Within r2SCAN, La2S3 in C2/m, No. 12 is found to have a shear modulus (VRH average) of 22.73 GPa, an isotropic Young's modulus in the Voigt–Reuss–Hill (VRH) scheme of 57.46 GPa, a VRH Poisson's ratio of 0.264, a longitudinal wave speed c_L in a polycrystal of 4.249 km s⁻¹ and a polycrystalline transverse sound velocity of 2.406 km s⁻¹.

ordered Hg0.75Zn0.25S0.25Te0.75 in R3m, No. 160 (-1.2% biaxial strain in the (11-20) plane) was studied in SevenNet-0 (machine-learned potential), where its mean atomic volume equals 32.2 A^3/atom.

Within PBEsol, Nb2Ru in P-3m1, No. 164 (on the lattice of Hf2Ru) is found to have a DOS within ~0.2 eV of E_F of 0.528 states/eV per atom.

Within optPBE-vdW, ordered Cs0.5Rb0.5Cu2VS4 in Pm, No. 6 is found to have a mean atomic volume of 24.0 A^3/atom.

AlMg4 in Immm, No. 71 was studied in PET-OMAD-S (machine-learned potential), where its mean atomic volume equals 21.0 A^3/atom.

hexagonal Fe3Sn (+1.8% shear strain between [11-20] and [0001]) was studied in LDA, where its DOS within ~0.2 eV of E_F equals 0.641 states/eV per atom, its spin polarization near the Fermi level equals -19.10 % and its highest spin moment of any atom equals 2.532 μ_B. In experiments on unstrained Fe3Sn (P63/mmc), the ordered moment is 2.2 μB (for Fe, saturation magnetisation).

Within vdW-DF-cx, C2KPdRb in P3m1, No. 156 is found to have an E_form of 0.02 eV per atom.

Within r2SCAN, Cs2PtI2Br2 in Pmm2 is found to have a softest optical mode frequency at q = 0 (negative if unstable) of 44.57 cm⁻¹, a ⟨ε_∞⟩ of 2.930 and a mean long-wavelength refractive index of 1.712.